{"compound": "AgTlVF₆", "space_group": "No. 216", "method": "PBEsol", "net magnetization [Bohr magnetons per atom]": 0.11}
{"compound": "Ca₂NCl", "space_group": "No. 166", "method": "vdW-DF2", "remark": "without LO-TO splitting", "highest Γ-point phonon frequency [cm-1]": 423}
{"compound": "V2IrNi2Si4", "space_group": "P3m1", "system": "+2% uniaxial strain along [0001], other dimensions held", "method": "PBEsol", "density of states within about 0.2 eV of the Fermi energy [states/eV per atom]": 0.566, "degree of spin polarisation around E_F [%]": 37.90, "maximum site-projected spin moment [μ_B]": 0.602, "energy difference ΔE with respect to the unstrained lattice [meV per atom]": 4.879, "uniaxial stress (+ tensile, − compressive) [GPa]": 5.536}
{"compound": "CoRh3As4S4", "space_group": "R3", "method": "PET-OMat-S (machine-learned potential)", "average volume per atom [Å³/atom]": 16.0}
{"compound": "Pt₂NiRu₃", "space_group": "No. 160", "method": "PET-OMat-S (machine-learned potential)", "average volume per atom [Å³/atom]": 16.6}
{"compound": "Y₅Ge₂O₁₂", "space_group": "No. 12", "method": "r²SCAN", "minimum distance from Y to its nearest neighbors [Å]": 2.271, "largest Y–ligand distance in the first coordination shell [Å]": 2.366}
{"compound": "BaYPdNiO₅", "space_group": "No. 99", "system": "at 2.5 GPa", "method": "r²SCAN", "density of states within about 0.2 eV of the Fermi energy [states/eV per atom]": 0.270}
{"compound": "CsNa₂Au₃Sb₂", "space_group": "No. 166", "method": "WC", "average volume per atom [Å³/atom]": 27.6}
{"compound": "KRb₃Li₄Te₄", "space_group": "No. 107", "method": "HSE06", "computed lowest direct bandgap [eV]": 3.139}
{"compound": "ZrTi₃Ge₂", "space_group": "No. 42", "system": "+2.4% uniaxial strain along [100]", "method": "PBEsol", "density of states within about 0.2 eV of the Fermi energy [states/eV per atom]": 0.690, "energy difference ΔE with respect to the unstrained lattice [meV per atom]": 5.891, "uniaxial stress (+ tensile, − compressive) [GPa]": 4.486}
{"compound": "HfTi₂MoC₂N₂", "space_group": "No. 1", "method": "PET-OMat-S (machine-learned potential)", "bulk elastic modulus [GPa]": 257}
{"compound": "pyrochlore Y₂V₂O₇", "system": "at 3 GPa", "method": "PBEsol", "remark": "doubtful", "density of states within about 0.4 eV of the Fermi energy [states/eV per atom]": 0.476}
{"compound": "Au₄AgIn", "space_group": "No. 65", "method": "HSE06", "enthalpy of formation [eV/atom]": -0.11}
{"compound": "Ta₂Au", "space_group": "No. 12", "method": "r²SCAN", "average volume per atom [Å³/atom]": 17.8}
{"compound": "B19 VPt", "method": "LDA", "average volume per atom [Å³/atom]": 13.5, "lab value": "VPt (P4/mmm): volume = 14.08 Å³/atom (diffraction)"}
{"compound": "Co₂CuAl₃", "space_group": "No. 123", "system": "-0.75% biaxial strain in the (100) plane", "method": "r²SCAN", "lattice constant c [Å]": 8.794, "density [g/cc]": 6.216, "mean nearest-neighbour distance [Å]": 2.458, "minimum distance from Co to its nearest neighbors [Å]": 2.438, "largest Co–ligand distance in the first coordination shell [Å]": 2.452, "strain perpendicular to the (100) plane [%]": 0.635}